- Cd₅S₂Te₃ (Imm2), neutral V_{Cd} (next to 4 Te), supercell of 30 atoms: DFT (r2SCAN) average outward movement of the atoms coordinating the defect site -0.320 Å, max. displacement of host atoms 0.374 Å
- rubidium potassium iodide (Rb₄KI₅) (Immm), neutral Hᵢ, supercell of 30 atoms: HSE12 calculated max. energy gap near EF 3.301 eV, calculated energy of the lowest unoccupied state relative to the highest occupied state 3.301 eV, net spin magnetisation per cell 1 Bohr magnetons, highest spin moment of any atom 0.623 Bohr magnetons
- Zr3Ti2Ag (P4/mmm), (110) surface, 8.7 Å film: r2SCAN+SOC work function Φ 3.89 eV
- Ba₂BO₃Br (P-3m1), Ga_{B}, 1/6 substitution: DFT (r2SCAN) cell length a 5.615 Å, unit-cell parameter c 11.00 Å, average distance from the dopant site to its 3 nearest neighbors 1.764 Å, lattice volume change on a per-atom basis 2.542 %
- Gd₂Au₂Sn intermetallic (P4/mbm): HSE03 magnetic moment 2.90 μB/atom
- Al₃BP₂As₂ (Pmm2), neutral V_{B}, 72-atom cell, chemical potentials of the pure elements: DFT (LDA) (remark: doubtful: it includes the strain energy of another functional's geometry) formation energy E_f 1.17 eV
- 3R β-CuCNS (R3m): hybrid DFT (HSE06) calculated max. energy gap near EF 3.416 eV, calculated energy of the lowest unoccupied state relative to the highest occupied state 3.416 eV; vs measured: band gap = 3.6 eV (beta, hexagonal (rhombohedral), powder, UV-visible absorption)
- strontium palladium arsenide (Sr₃Pd₂As₃) (Cmcm), (010) slab, film 11.2 angstroms in thickness: hybrid DFT (HSE06) (remark: doubtful: it includes the strain energy of another functional's geometry) surface energy per unit area 0.68 J m-2
- Fe₂CoPd₉ intermetallic (P4/mmm), Au_{Pd} (site 1 of 4), 1/36 substitution: DFT-PBEsol energy of substitution 0.09 eV
- hafnium nickel germanide (HfNiGe₂) (P4/nmm), (100) slab, film 7.6 angstroms in thickness: DFT-PBEsol work function Φ 4.28 eV
- titanium vanadium silicide (Ti₂VSi₂) (P4/mbm), (100) slab, film 12.9 angstroms in thickness: vdW-DF2 calculated band gap Eg 0.00 eV
- CdHg2STe2 (Imm2): hybrid DFT (HSE06) calculated band gap Eg 0.32 eV
- magnesium cadmium zinc selenide (MgCd₃Zn₂Se₆) (Cm): DFT (r2SCAN) cell length a 15.61 Å, unit-cell parameter b 4.194 Å, unit-cell parameter c 10.03 Å
- GeCu₂O₄ (C2/c), S_{O}, 1/16 substitution: DFT (LDA) (remark: doubtful) calculated max. energy gap near EF 0.664 eV
- Sr2CoOsO6 (I4/m), (100) surface, 8.2 Å film: SOGGA (remark: doubtful) work function Φ 4.43 eV
- Sc2IrCu (Fm-3m), neutral Sc-on-Ir antisite, 32-atom cell: vdW-DF3-opt2 density of states within about 0.4 eV of the Fermi energy 0.662 states/eV per atom
- molybdenum nickel silicide (MoNiSi) (Pnma), (100) slab, film 8.9 angstroms in thickness: DFT (r2SCAN) work function Φ 4.83 eV
- LaFAt₂ (R3m), Cl_{At} (site 1 of 2), 1/14 substitution: HSE06+D3(BJ) (remark: doubtful: it includes the strain energy of another functional's geometry) energy of substitution -1.06 eV
- chromium arsenide (CrAs₂) (C2/m), (110) slab, film 8.8 angstroms in thickness: SevenNet-0 (machine-learned potential) surface energy per unit area 0.74 J m-2
- iron nitride (Fe₃N₂) (Pnma), (001) slab, film 22.0 angstroms in thickness: hybrid DFT (HSE06) calculated band gap Eg 0.00 eV
- plutonium iodide (PuI₃) (Cmcm), ultrathin sheet, 2 layers thick: rVV10 cleavage energy Ecl 0.32 J m-2
- Mn4Co5Ni (P4/mmm), neutral Ni vacancy, 40-atom cell: BEEF-vdW density of states within about 0.4 eV of the Fermi energy 1.133 states/eV per atom, spin polarisation in the vicinity of the Fermi level 14.65 %, net spin magnetisation per cell 75.63 Bohr magnetons, highest spin moment of any atom 2.975 Bohr magnetons
- KTl intermetallic (Cmce), neutral Oᵢ, Tl-rich environment, 24 atoms per supercell: DFT (r2SCAN) formation energy E_f -2.49 eV
- MgCdHg2S4 (P-4m2): hybrid DFT (HSE06) ΔE_mix vs. P-4m2 MgCd₃S₄ and P-4m2 MgHg₃S₄ 0.898 meV per atom
- zinc molybdenum oxide (Zn₃Mo₂O₉) (P2₁/m), Ag_{Mo} (site 2 of 2), 1/4 substitution: DFT-PBEsol (remark: doubtful: the moment doesn't fit the electron count, so bands are partly filled on this k-mesh) net spin magnetisation per cell 0.883 Bohr magnetons, highest spin moment of any atom 0.221 Bohr magnetons
- cobalt palladium nickel silicide (CoPdNiSi₆) (P3m1): DFT-PBEsol (remark: doubtful) density of states within about 0.4 eV of the Fermi energy 0.213 states/eV per atom
- SnP₂O₆F₂ (P-3): SevenNet-l3i5+D3(BJ) (machine-learned potential) isotropic shear modulus μ (Hill approximation) 21.08 GPa, Young's modulus E in the Hill approximation 48.02 GPa, elastic modulus C11 78.74 GPa, elastic modulus C12 -3.48 GPa, elastic modulus C13 12.30 GPa, elastic modulus C33 22.65 GPa
- beryllium mercury zinc telluride (Be₂HgZnTe₄) (P3m1): r2SCAN+SOC calculated band gap Eg 0.86 eV
- Mg2SiGeO6 (P1), neutral Mg vacancy (6-fold site), 30-atom cell: DFT (r2SCAN) average outward movement of the atoms coordinating the defect site 0.185 Å, max. displacement of host atoms 1.450 Å
- niobium cobalt germanide (NbCoGe) (Pnma), (100) slab, film 9.4 angstroms in thickness: vdW-DF3-opt2 (remark: doubtful: it includes the strain energy of another functional's geometry) surface energy per unit area 2.88 J m-2
- lithium aluminum sulfide (Li₅AlS₄) (P2₁/m), Ge_{Al}, 1/4 substitution: MS0 (remark: doubtful: it includes the strain energy of another functional's geometry) energy of substitution 3.58 eV
- TaW6Al (P4/mmm): DFT (r2SCAN) density of states within about 0.4 eV of the Fermi energy 0.661 states/eV per atom